DFT results

formula; symmetry; system; theory; remark; highest Γ-point phonon frequency [cm-1]; measured
KAuO2; P-3m1; -; MACE-MPA-0 (machine-learned potential); without LO-TO splitting; 327; -
CsSr2AsCl2; P-6m2; [0001]–[1-100] shear strain: +1.5%; MACE-MPA-0 (machine-learned potential); without LO-TO splitting; 181; -
L12 PtFe3; Pm-3m; -; PET-OMat-S (machine-learned potential); without LO-TO splitting; 264; -
Na2SnBr3I3; Fmm2; -; PET-MAD-S 1.6 (machine-learned potential); without LO-TO splitting; 208; -
ZnGeN2; P3m1; uniaxial [11-20] strain of +0.8%; DFT (LDA); without LO-TO splitting; 784; unstrained ZnGeN2 (Pna21): highest zone-centre phonon 785.9 cm⁻¹ (single crystal, polarized micro-Raman)
wurtzite BP; P6_3mc; -; PET-OMat-S (machine-learned potential); without LO-TO splitting; 799; BP (zinc blende, F-43m): highest zone-centre phonon 794 cm⁻¹ (300 K, Raman scattering)
zinc-blende ZnS; F-43m; +1.5% biaxial strain in the (001) plane; Stillinger-Weber (force field); without LO-TO splitting; 470; unstrained ZnS (F-43m): highest zone-centre phonon 276.9 cm⁻¹ (inelastic neutron scattering at room temperature)
AuI; P6_3mc; -; MACE-MPA-0+D3(BJ) (machine-learned potential); without LO-TO splitting; 112; -
HfNiSi; F-43m; P = 16 GPa; DFT-r2SCAN; without LO-TO splitting; 354; -
KScTi2O6; Amm2; -; SevenNet-l3i5 (machine-learned potential); without LO-TO splitting; 762; -
MgCdAl4O8; F-43m; -; SevenNet-l3i5 (machine-learned potential); without LO-TO splitting; 810; -
Ni3Ag3GaBi; Pmm2; -; PET-OMat-S (machine-learned potential); without LO-TO splitting; 274; -
LaLuO3; P3m1; (0001) biaxial strain, ε = -0.8%; DFT-PBE; without LO-TO splitting; 510; -
Hg2Ge2N3Cl3; R3; -; PET-OMAD-S (machine-learned potential); without LO-TO splitting; 721; -
TiCrCN; R3m; -; SevenNet-l3i5 (machine-learned potential); "not the ground state; without LO-TO splitting"; 647; -
GaAs; -; -; MS2; without LO-TO splitting; 274; highest zone-centre phonon 267.5 cm⁻¹ (zone-centre TO phonon)
GeS2; Ibam; at the lattice parameters of SiS2; rVV10; without LO-TO splitting; 438; -
PtSe2; -; sheet, +0.75% biaxial strain in its plane; PET-OMat-S (machine-learned potential); without LO-TO splitting; 221; -
NaCl-type LaAs; -; P = 2 GPa; PET-OMat-S (machine-learned potential); without LO-TO splitting; 120; -
ScAlBN3; P3m1; -; DFT-r2SCAN; without LO-TO splitting; 1055; -
TlScO2; R-3m; -; DFT (LDA); without LO-TO splitting; 519; -
KB12Si; P4/mmm; -; SevenNet-l3i5 (machine-learned potential); without LO-TO splitting; 1290; -
L12 Pd3Au; Pm-3m; (110) biaxial strain, ε = +1%; DFT-PBE; without LO-TO splitting; 188; -
PbZnSSe; P3m1; uniaxial [0001] strain of -3%; rev-vdW-DF2; without LO-TO splitting; 224; -
delta′-NbN; P6_3/mmc; -; DFT-PBE; without LO-TO splitting; 639; -
Sb2S3; C2/m; -3% biaxial strain in the (001) plane; PBE+D3(BJ); without LO-TO splitting; 325; -
RuFeNiAl; F-43m; -; MACE-MPA-0 (machine-learned potential); without LO-TO splitting; 309; -
Ge6S3SeTe2; C2/m; -; PET-MAD-S 1.6 (machine-learned potential); without LO-TO splitting; 209; -
ThRu2Ge2; I4/mmm; -; PET-OMat-S (machine-learned potential); without LO-TO splitting; 279; -
β′-AuZn; -; (001) biaxial strain, ε = -1%; DFT-PBEsol; without LO-TO splitting; 148; -
RuCoNiSi6; I4mm; -; PET-OMat-S (machine-learned potential); without LO-TO splitting; 360; -
HfSi3O8; C222; -; DFT-PBEsol; without LO-TO splitting; 932; -